DFT results

compound  symmetry  case  theory  remark  result  measured
NaCl-type LiBr  -  -  PBE0  -  computed band gap 7.1 eV  band gap 7.6 eV (NaCl structure)
Ga4 In4 S1 Se7  Pm  -  HSE06@PBE  -  computed band gap 1.2 eV  -
inverse spinel MgGa2O4  Imma  uniaxial ε_[001] = +2.25%, ε_⊥ = 0  DFT-PBEsol  doubtful: the differences between the cells may be largely numerical noise or rounding  hole mass (harmonic mean over directions) 1.397 m_e  -
ordered MoSe0.5S1.5  P3m1  +0.8% equibiaxial strain in (0001)  DFT (LDA)  -  computed band gap 0.6 eV  MoSe0.5S1.5 (alloy, P63/mmc): optical gap 1.79 eV (1 layer, photoluminescence)
ordered Hf0.25Zr0.75S2  P-4m2  pressurized to 6 GPa  DFT-PBEsol  -  volume 19 Å³ per atom  -
Ca1 Cd2 P2  P-3m1  +2% (0001) biaxial strain, out-of-plane dimension fixed  PET-OMat-S (machine-learned potential)  -  energy relative to the unstrained cell 8.210 meV/atom; mean in-plane stress, positive in tension 2.748 GPa  -
Ga1 O3 Sc1  P63/mmc  +2.4% equibiaxial strain in (11-20)  DFT (r2SCAN)  -  strain normal to the (11-20) plane -2.060 %  -
Cd1 Hg2 S5 Zn2  Imm2  -0.75% equibiaxial strain in (010)  mBJ  -  hole mass (harmonic mean over directions) 0.567 m_e  -
Ge1 Ni3 Pd1 Si3  Pm  pressurized to 8 GPa  DFT-PBE  -  volume 13 Å³ per atom  -
Ba1 Mg1 S2  R-3m  -  PW91  -  hole mass (harmonic mean over directions) 0.464 m_e  -
O4 Pb1 Sn3  Cm  pressurized to 2 GPa  r2SCAN+rVV10  -  hole mass (harmonic mean over directions) 0.910 m_e  -
cubic perovskite KMnF3  Pm-3m  on the lattice of RbMnF3  DFT-PBE  -  largest spin moment on one atom 4.542 μB  unstrained KMnF3 (perovskite, Pm-3m): ordered moment 5 μB (for Mn)
La1 O3 Y1  P3m1  +3% equibiaxial strain in (0001)  DFT-PBEsol  -  static dielectric constant 25  La1 O3 Y1 (Pnma): static permittivity 29 (film, La2O3 and Y2O3 combined 1:1)
Mn1 Te1  Fm-3m  -  SevenNet-l3i5 (machine-learned potential)  not the ground state  volume 24 Å³ per atom  Mn1 Te1 (P63/mmc): volume 24.89 Å³/atom (diffraction)
Ti2Si3C5  R3m  +1.2% biaxial strain in the (0001) plane  DFT (r2SCAN)  -  strain normal to the (0001) plane -0.597 %  -
ordered Mg0.75Zn0.25O  Pm-3m  pressurized to 15 GPa  DFT-PBEsol  -  lowest optical phonon at the zone centre (negative if imaginary) 194.2 cm⁻¹; mean electronic relative permittivity 3.575  -
rock-salt CsCl  Fm-3m  at 3 GPa  DFT (r2SCAN)  -  volume 37 Å³ per atom  CsCl (Fm-3m) at ambient pressure: volume 43.24 Å³/atom (diffraction)
O4 Ru3  Fd-3m  -  DFT (r2SCAN)  doubtful  volume 12 Å³ per atom  -
SbTiNbO6  P-1  +1% biaxial strain in the (001) plane  GLLB-SC  -  hole mass (harmonic mean over directions) 1.304 m_e  -
TaNbO5  Pmc21  +1.5% biaxial strain in the (010) plane  RPBE  doubtful  hole mass (harmonic mean over directions) 4.828 m_e  -
O3 Sn1 Sr1  R-3  -  DFT-PBEsol  -  mean electron effective mass 0.35 electron masses  -
Sb2 V3  R-3m  -  DFT (r2SCAN)  -  formation energy -0.2 eV per atom  -
O6 Pb1 Sr1 Zr2  P4/mmm  -  DFT (r2SCAN)  -  volume 14 Å³ per atom  -
Bi1 O6 Sb1 Sr1  P312  -  DFT (r2SCAN)  -  hole mass (harmonic mean over directions) 4.036 m_e  -
Bi2 Ge1 Sb2 Te7  P3m1  -1% equibiaxial strain in (0001)  rev-vdW-DF2  doubtful: the gap is so narrow that the bands may be inverted  hole mass (harmonic mean over directions) 0.063 m_e  -
Ag6 Al5 Ga1 O12  P-31m  -  MACE-MPA-0 (machine-learned potential)  -  bulk modulus 155 GPa  -
AuFeO2  C2/m  -  DFT (LDA)  -  computed band gap 0.0 eV  -
Os  P63/mmc  +1% biaxial strain in the (11-20) plane  DFT-PBE  without LO-TO splitting  highest zone-center phonon frequency 199 cm⁻¹  -
In2 Mg1 O6 Zn2  R3m  -  DFT-PBEsol  -  hole mass (harmonic mean over directions) 1.171 m_e  -
O6 Pb2 S1 Se1  Pm  -  DFT-PBEsol  -  hole mass (harmonic mean over directions) 1.891 m_e  -
C1 N3 Nb2 Ta2  I4/mmm  pressurized to 10 GPa  DFT-PBEsol  -  density of states within about 0.2 eV of the Fermi level 0.422 states/eV per atom  -
ordered In0.5Al0.5Sb  P3m1  -  PBEsol+D3(BJ)  -  mean electron effective mass 0.03 electron masses  -